{"formula": "MnSr2O3Cl", "sg": "P4/nmm, #129", "case": "spins ferromagnetic", "xc": "DFT (LDA)", "D(E) averaged from about 0.4 eV below to about 0.4 eV above EF [states/eV per atom]": 0.187, "electron spin polarization in an energy window around EF [%]": 80.19, "highest spin magnetic moment among all atomic sites [Bohr magnetons]": 3.059}
{"formula": "Fe2Pt3", "sg": "R-3m", "case": "spins alternating (11-20) planes", "xc": "PW91", "D(E) averaged from about 0.4 eV below to about 0.4 eV above EF [states/eV per atom]": 1.171, "highest spin magnetic moment among all atomic sites [Bohr magnetons]": 2.193}
{"formula": "Mo2Fe", "sg": "P-3m1, #164", "case": "P-3m1 order with 50% unlike pairs", "xc": "vdW-DF-cx", "D(E) averaged from about 0.4 eV below to about 0.4 eV above EF [states/eV per atom]": 0.781, "electron spin polarization in an energy window around EF [%]": 14.01, "highest spin magnetic moment among all atomic sites [Bohr magnetons]": 2.363, "energy per atom referenced to the P-3m1-ordered phase with 67% unlike pairs [meV per atom]": -15.36}
{"formula": "Pb3Si3C4Ge2", "sg": "P3m1, #156", "case": "-3% uniaxial strain along [1-100]", "xc": "rev-vdW-DF2", "D(E) averaged from about 0.4 eV below to about 0.4 eV above EF [states/eV per atom]": 0.190, "strain energy per atom [meV per atom]": 6.575, "uniaxial stress (tension positive) [GPa]": -4.252}
{"formula": "Ca3Ru2S7", "sg": "C2/m", "case": "at 1 GPa", "xc": "DFT (LDA)", "D(E) averaged from about 0.4 eV below to about 0.4 eV above EF [states/eV per atom]": 0.444}
{"formula": "In9Co2K", "sg": "P6/mmm, #191", "xc": "AM05", "D(E) averaged from about 0.4 eV below to about 0.4 eV above EF [states/eV per atom]": 0.347}
{"formula": "LaVO3", "sg": "Pnma", "case": "-0.5% biaxial strain in the (001) plane", "xc": "DFT-PBE", "D(E) averaged from about 0.4 eV below to about 0.4 eV above EF [states/eV per atom]": 0.492, "electron spin polarization in an energy window around EF [%]": 96.46, "highest spin magnetic moment among all atomic sites [Bohr magnetons]": 1.756, "strain energy per atom [meV per atom]": 0.561, "direction-averaged in-plane stress σip (positive for tension) [GPa]": -1.173, "experiment": "unstrained LaVO3 (distorted perovskite, Pnma): ordered moment = 1.3 μB (for V, neutron scattering)"}
{"formula": "Mo3ReS6Se2", "sg": "Cm", "xc": "GFN1-xTB (tight binding)", "D(E) averaged from about 0.4 eV below to about 0.4 eV above EF [states/eV per atom]": 0.237}
{"formula": "L10 CoPt", "sg": "P4/mmm", "case": "no spin", "xc": "rSCAN", "D(E) averaged from about 0.4 eV below to about 0.4 eV above EF [states/eV per atom]": 1.983}
{"formula": "CaHf2W2S6", "sg": "P4/mmm", "case": "on the lattice of BaHf2W2S6", "xc": "DFT-PBEsol", "D(E) averaged from about 0.4 eV below to about 0.4 eV above EF [states/eV per atom]": 0.308}
{"formula": "FeGe2", "sg": "Fmmm, #69", "case": "at 5 GPa", "xc": "DFT-PBEsol", "D(E) averaged from about 0.4 eV below to about 0.4 eV above EF [states/eV per atom]": 0.465, "highest spin magnetic moment among all atomic sites [Bohr magnetons]": 1.197, "experiment": "FeGe2 (I4/mcm) at ambient pressure: ordered moment = 1.2 μB (for Fe)"}
{"formula": "Ir4Ni4Ge3Si5", "sg": "Pm", "case": "+5.4% shear strain between [100] and [001]", "xc": "DFT-PBEsol", "D(E) averaged from about 0.4 eV below to about 0.4 eV above EF [states/eV per atom]": 0.342, "strain energy per atom [meV per atom]": 14.30, "shear stress component [GPa]": 6.183}
{"formula": "Al5GaN3As3", "sg": "P3m1, #156", "xc": "revPBE+D3(BJ)", "D(E) averaged from about 0.4 eV below to about 0.4 eV above EF [states/eV per atom]": 0.103}
{"formula": "Sn2Au7Rb4", "sg": "R-3m, #166", "xc": "LAK", "D(E) averaged from about 0.4 eV below to about 0.4 eV above EF [states/eV per atom]": 0.250}
{"formula": "Ru8Nb4TaTi3", "sg": "P4mm, #99", "case": "at 4 GPa", "xc": "DFT-r2SCAN", "D(E) averaged from about 0.4 eV below to about 0.4 eV above EF [states/eV per atom]": 0.711}
{"formula": "Ni7CoSiGe7", "sg": "Cm, #8", "xc": "DFT (LDA)", "remark": "doubtful: the average over energy may be far from the value at the Fermi level itself, and can even change the other way", "D(E) averaged from about 0.4 eV below to about 0.4 eV above EF [states/eV per atom]": 0.320}
{"formula": "Nb3TaS7Te", "sg": "Cm, #8", "xc": "r²SCAN+rVV10", "D(E) averaged from about 0.4 eV below to about 0.4 eV above EF [states/eV per atom]": 0.598}
{"formula": "ReWS4", "sg": "P-3m1, #164", "xc": "PBE+D3(BJ)", "remark": "doubtful", "D(E) averaged from about 0.4 eV below to about 0.4 eV above EF [states/eV per atom]": 0.448}
{"formula": "HfSeTe", "sg": "P21/m, #11", "xc": "DFT-r2SCAN", "D(E) averaged from about 0.4 eV below to about 0.4 eV above EF [states/eV per atom]": 0.131}
{"formula": "Al2Cu9Ni", "sg": "P-3m1, #164", "case": "at 2.5 GPa", "xc": "rev-vdW-DF2", "D(E) averaged from about 0.4 eV below to about 0.4 eV above EF [states/eV per atom]": 0.376}
{"formula": "Cu2FeWSb2", "sg": "P4mm, #99", "xc": "DFT-PBEsol", "remark": "doubtful: the average over energy may be far from the value at the Fermi level itself, and can even change the other way", "D(E) averaged from about 0.4 eV below to about 0.4 eV above EF [states/eV per atom]": 0.722}
{"formula": "MoW3Si8", "sg": "C2/m, #12", "xc": "DFT-PBE", "D(E) averaged from about 0.4 eV below to about 0.4 eV above EF [states/eV per atom]": 0.129}
{"formula": "NbHf2SiO8", "sg": "P-4m2, #115", "case": "at 1.5 GPa", "xc": "DFT-PBE", "remark": "doubtful", "D(E) averaged from about 0.4 eV below to about 0.4 eV above EF [states/eV per atom]": 0.225}
{"formula": "Zr3HfN4", "sg": "P-3m1, #164", "case": "P-3m1 order with 25% unlike pairs", "xc": "DFT-PBE", "D(E) averaged from about 0.4 eV below to about 0.4 eV above EF [states/eV per atom]": 0.274, "energy relative to the ordered P-6m2 structure [meV per atom]": 0.077}
{"formula": "TaSn4S10", "sg": "P-3m1", "case": "+1.6% uniaxial strain along [1-100], other dimensions held", "xc": "DFT (LDA)", "D(E) averaged from about 0.4 eV below to about 0.4 eV above EF [states/eV per atom]": 0.181}
{"formula": "MoTiS2Se2", "sg": "P3m1, #156", "case": "+1.5% uniaxial strain along [11-20], other dimensions held", "xc": "GFN1-xTB (tight binding)", "remark": "doubtful: it relaxed to a cell whose proportions differ from the given one's by over 8%", "D(E) averaged from about 0.4 eV below to about 0.4 eV above EF [states/eV per atom]": 0.466, "strain energy per atom [meV per atom]": 1.735, "uniaxial stress (tension positive) [GPa]": 1.758}
{"formula": "Co4GeSi3", "sg": "P21, #4", "xc": "SCAN", "D(E) averaged from about 0.4 eV below to about 0.4 eV above EF [states/eV per atom]": 0.526}
{"formula": "Ga3SbB2N6", "sg": "P3m1, #156", "xc": "vdW-DF-C09", "D(E) averaged from about 0.4 eV below to about 0.4 eV above EF [states/eV per atom]": 0.209}
{"formula": "SnIr2Mn2Si", "sg": "Pmn21, #31", "case": "-1% biaxial strain in the (001) plane", "xc": "DFT-PBE", "D(E) averaged from about 0.4 eV below to about 0.4 eV above EF [states/eV per atom]": 0.527, "electron spin polarization in an energy window around EF [%]": -21.29, "highest spin magnetic moment among all atomic sites [Bohr magnetons]": 3.529, "strain energy per atom [meV per atom]": 1.255, "direction-averaged in-plane stress σip (positive for tension) [GPa]": -1.066}
{"formula": "Al8Ag2PtRu", "sg": "C2, #5", "case": "on the lattice of RuPtCu2Al8", "xc": "DFT-PBE", "D(E) averaged from about 0.4 eV below to about 0.4 eV above EF [states/eV per atom]": 0.426}
{"formula": "SrHfZn6Ge3", "sg": "P-6", "case": "+1.6% biaxial strain in the (0001) plane", "xc": "DFT-PBEsol", "D(E) averaged from about 0.4 eV below to about 0.4 eV above EF [states/eV per atom]": 0.277, "strain energy per atom [meV per atom]": 4.188, "direction-averaged in-plane stress σip (positive for tension) [GPa]": 2.393}
{"formula": "Zn4MgO8", "sg": "F-43m, #216", "xc": "revPBE", "remark": "doubtful", "D(E) averaged from about 0.4 eV below to about 0.4 eV above EF [states/eV per atom]": 1.246}